First-principles data

According to DFT (r2SCAN), intermetallic Li₃Bi [Pm-3n, cubic] has a magnetic moment of 0.0 μB per atom. At the DFT (r2SCAN) level, Sr₃Tb₂Si₃O₁₂ [Ia-3d, cubic] shows a volume per atom of 13 A^3/atom. According to r2SCAN+rVV10, Ti₂AsTe₂ [P-3m1, trigonal] has a calculated density of 6.07 g/cc, an E_compound − E_competing phases of -2 meV atom⁻¹, an atomisation energy per atom of 4.51 eV per atom and a density of states at the Fermi energy of 0.44 per eV per atom. At the the RPA on formation and cohesion (on PBEsol's orbitals) level, FeB-type TiSi [Pnma] shows a RPA atomization energy per atom of 5.07 eV per atom. According to r2SCAN+U, NiHfF6 [Fm-3m] has a largest atomic magnetic moment of 1.77 Bohr magnetons, a μ0M of 0.00 T and an energy gain of the FM state over the most stable alternative spin configuration of -2 meV per magnetic atom. According to r2SCANh, Sr₂NbO₃N [Cmc2₁, orthorhombic] has a magnetic moment of 0.0 μB per atom. According to DFT (r2SCAN), Fe₂O(AsO₄) [C2/m, monoclinic] has a volume per atom of 13 A^3/atom. At the DFT (r2SCAN) level, WO₂Cl [Imm2, orthorhombic] shows a calculated smallest direct gap of 1.51 eV. According to r2SCAN+U, the calcium iron oxide Ca₃FeO₄ [R-3m, rhombohedral] has a calculated density of 3.92 g/cc and an E_compound − E_competing phases of 32 meV atom⁻¹. According to DFT (r2SCAN), BOF [Pmn2₁, orthorhombic] has a volume per atom of 9 A^3/atom. At the DFT (PBE) level, the lithium neodymium sulfide LiNdS₂ [R-3m, rhombohedral] shows a calculated density of 4.02 g/cc and an E_compound − E_competing phases of 16 meV atom⁻¹. At the hybrid DFT (HSE06) level, WOCl₃ [P4₂/mnm, tetragonal] shows a calculated band gap of 1.0 eV. At the DFT (r2SCAN) level, the zirconium manganese iron phosphide ZrMn₂Fe₃P₃ [Amm2, orthorhombic] shows a largest atomic magnetic moment of 3.48 Bohr magnetons, a μ0M of 0.00 T and a magnitude of the spin polarisation P at the Fermi energy of 0.0 %. According to hybrid DFT (HSE06), the manganese vanadium oxide MnV₄O₅ [P-1, triclinic] has an Eg (HSE06) of 2.81 eV. At the DFT (r2SCAN) level, KSeO3 [P21/m] shows a magnetic moment of 0.0 μB per atom. At the r2SCAN0 level, beta1-K₂ThF₆ shows an enthalpy of formation of -4.0 eV per atom. According to DFT (r2SCAN), CaMn4O8 [Cm] (remark: the magnetic order is undecided) has a largest atomic magnetic moment of 4.03 Bohr magnetons, a μ0M of 0.33 T and an energy gain of the FM state over the most stable alternative spin configuration of -12 meV per magnetic atom. When HgCl2 (Pnma) is measured, the band gap is 4.4 eV. According to r2SCAN+rVV10, the mercury chloride HgCl₂ [Pnma, orthorhombic] has a calculated band gap of 3.2 eV. According to DFT (r2SCAN), ScNiAs [R3m] has a calculated density of 6.28 g/cc, an E_compound − E_competing phases of 35 meV atom⁻¹, an atomisation energy per atom of 4.91 eV per atom and a density of states at the Fermi energy of 0.03 per eV per atom. At the DFT (PBE) level, the lithium niobium oxide LiNbO₂ [P6₃/mmc, hexagonal] shows a calculated band gap of 1.6 eV. According to r2SCAN+rVV10, SrSe₇O₁₅ [Pm, monoclinic] has a calculated density of 4.37 g/cc, an E_compound − E_competing phases of 55 meV atom⁻¹ and an atomisation energy per atom of 3.77 eV per atom. At the DFT (r2SCAN) level, Li4MgCr2H12 [C2/m] shows a calculated density of 1.65 g/cc and an atomisation energy per atom of 2.47 eV per atom. According to DFT (r2SCAN), the uranium titanium nitride UTi₂N₂ [P-3m1, trigonal] has an enthalpy of formation of -1.4 eV per atom. At the r2SCAN+rVV10, from the elastic constants level, Pb2Mg5Se7 [R-3m] shows a longitudinal elastic wave velocity of the polycrystalline aggregate of 4.48 km/s, a polycrystalline transverse sound velocity of 2.59 km/s and an elastic Debye temperature of 302 K. According to DFT (PBE), intermetallic Pd₇Al [Fm-3m, cubic] has a calculated density of 10.63 g/cc, an E_compound − E_competing phases of 24 meV atom⁻¹, an atomisation energy per atom of 4.00 eV per atom and a density of states at the Fermi energy of 1.42 per eV per atom. At the rev-vdW-DF2 level, MgSn2F6 [R3] shows an enthalpy of formation of -2.7 eV per atom. At the DFT (PBE) level, intermetallic La₅Pb₃ [P6₃/mcm, hexagonal] (no spin) shows a volume per atom of 36 A^3/atom. According to DFT (r2SCAN), the lutetium rhodium boride LuRh₃B₂ [P6/mmm, hexagonal] has an enthalpy of formation of -0.8 eV per atom. Experimentally, Rb2PbO3 (Cmc21) has a volume of 20.34 Å³/atom (diffraction). At the r2SCAN+rVV10 level, the rubidium lead oxide Rb₂PbO₃ [Cmc2₁, orthorhombic] shows a volume per atom of 20 A^3/atom. According to DFT (PBE), the calcium tantalum oxide CaTa₂O₆ [C2/c, monoclinic] has a calculated density of 6.99 g/cc, an E_compound − E_competing phases of 88 meV atom⁻¹ and an atomisation energy per atom of 7.03 eV per atom. At the DFT (r2SCAN) level, the beryllium hafnium fluoride BeHfF₆ [I-4, tetragonal] shows a magnetic moment of 0.0 μB per atom. According to DFT (PBE), the praseodymium platinum silicide PrPt₃Si [P4mm, tetragonal] has a bulk elastic modulus of 152 GPa.